With r2SCAN+D3(BJ), we obtain for monoclinic BiAs7S12 (Pm) (-1.6% (010) biaxial strain) a mean atomic volume of 21.8 Å3/atom.

Calculations on orthorhombic GaIn3As2Sb2 (Pmm2) (+1.5% (001) biaxial strain) with GAM yield a mean atomic volume of 33.6 Å3/atom.

With rev-vdW-DF2, we obtain for monoclinic Al4N2PSb (Cm) a mean atomic volume of 16.5 Å3/atom.

With DFT-PBEsol, we obtain for cubic PbW3 (Pm-3n) (+0.5% (111) biaxial strain) a mean atomic volume of 17.1 Å3/atom.

With DFT-r2SCAN, we obtain for T1-pentamolybdenum trisilicide (external pressure of 4 GPa) a mean atomic volume of 14.0 Å3/atom. When Mo5Si3 (I4/mcm) at ambient pressure is measured, the volume is 14.17 Å³/atom (diffraction).

Calculations on tetragonal Ga2AlHf (P4/mmm) with MS-PBEl yield a mean atomic volume of 16.8 Å3/atom.

Calculations on wurtzite-derived Zn2PN3 (+1% (001) biaxial strain) with DFT-PBEsol yield a mean atomic volume of 10.5 Å3/atom.

Calculations on hexagonal barium monoaluminate (P6322) (+1.2% (0001) biaxial strain) with MACE-MPA-0 (machine-learned potential) yield a mean atomic volume of 15.8 Å3/atom. In experiments on unstrained BaAl2O4 (P6322), the volume is 14.82 Å³/atom (diffraction).